DFT results

Ge1 Pb2 Sn1 Te4 (space group R3̄m, no. 166) by r²SCAN+rVV10 => cell volume per atom 32 A^3/atom
Hf4 Pd1 Ru1 (space group P4/mmm, no. 123) by GGA-PBE => cell volume per atom 19 A^3/atom
Ge1 Li2 O6 Te1 (space group R3, no. 146) by r2SCAN meta-GGA => cell volume per atom 10 A^3/atom
Pb1 Se2 Ta1 (space group P6̄m2, no. 187) by r2SCAN meta-GGA => cell volume per atom 25 A^3/atom [lab value: volume = 23.96 Å³/atom (diffraction)]
Ca8Sb4H2O (space group I4/mmm) by r2SCAN meta-GGA => cell volume per atom 24 A^3/atom
Cu1 H1 Si1 Yb1 (space group P4/nmm, no. 129) by GGA-PBE => cell volume per atom 14 A^3/atom
Ba1 Hg1 Pd1 (space group P6̄m2, no. 187) by r2SCAN meta-GGA => cell volume per atom 29 A^3/atom
Ca1 Pb3 S4 (space group R3̄m, no. 166) by r2SCAN meta-GGA => cell volume per atom 26 A^3/atom
NaHg3 (space group P63/mmc) by GGA-PBEsol => cell volume per atom 23 A^3/atom
Au1 I1 Te2 (space group Pmma, no. 51) by r²SCAN+rVV10 => cell volume per atom 34 A^3/atom [lab value: volume = 30.24 Å³/atom (diffraction)]
Al1 B1 Cs2 S4 (space group P1̄, no. 2) by r2SCAN meta-GGA => cell volume per atom 32 A^3/atom
Ir6 P1 Sc2 (space group Fm3̄m, no. 225) by r2SCAN meta-GGA => cell volume per atom 15 A^3/atom
Cu1 Sb3 Zr2 (space group P4̄m2, no. 115) by r2SCAN meta-GGA => cell volume per atom 22 A^3/atom [lab value: volume = 22.51 Å³/atom (diffraction)]
Ac1 Se2 Y1 (space group R3m, no. 160) by r2SCAN meta-GGA => cell volume per atom 28 A^3/atom
Hf1 Te3 (space group Cmcm, no. 63) by rev-vdW-DF2 => cell volume per atom 28 A^3/atom
Cd1 Ga1 Mg1 (space group F4̄3m, no. 216) by GGA-PBEsol => cell volume per atom 22 A^3/atom
Al1 F4 Tl1 (space group P4/mmm, no. 123) by r²SCAN+rVV10 => cell volume per atom 14 A^3/atom [lab value: volume = 14.36 Å³/atom (diffraction)]
Nd1 O4 V1 (space group P2₁/c, no. 14) by r2SCAN meta-GGA => cell volume per atom 13 A^3/atom [lab value: Nd1 O4 V1 (I41/amd): volume = 14.39 Å³/atom (diffraction)]
Cs1 H4 Pt1 Rb3 (space group I4mm, no. 107) by r²SCAN+rVV10 => cell volume per atom 25 A^3/atom
Ca1 I1 Te1 (space group P4/nmm, no. 129) by r²SCAN+rVV10 => cell volume per atom 32 A^3/atom
Sr2GeO4 (space group Pna21) by r2SCAN meta-GGA => cell volume per atom 15 A^3/atom
Ba1 O5 Te2 (space group P2₁2₁2₁, no. 19) by r2SCAN meta-GGA => cell volume per atom 18 A^3/atom
shandite-type Ni₃In₂Se₂ by r2SCAN meta-GGA => cell volume per atom 17 A^3/atom
LiSbTeO6 (space group R3) by r2SCAN meta-GGA => cell volume per atom 11 A^3/atom
Nb1 Se2 (space group P6₃/mmc, no. 194) by r2SCAN meta-GGA => cell volume per atom 23 A^3/atom [lab value: Nb1 Se2 (P-6m2): volume = 21.56 Å³/atom (diffraction)]
Al2 O7 Sb2 Sr1 (space group R32, no. 155) by r2SCAN meta-GGA => cell volume per atom 16 A^3/atom
Ag1 Bi3 K1 (space group I4mm, no. 107) by r2SCAN meta-GGA => cell volume per atom 34 A^3/atom
SrPtSn (space group Pnma) by r2SCAN meta-GGA => cell volume per atom 24 A^3/atom [lab value: volume = 23.97 Å³/atom (diffraction)]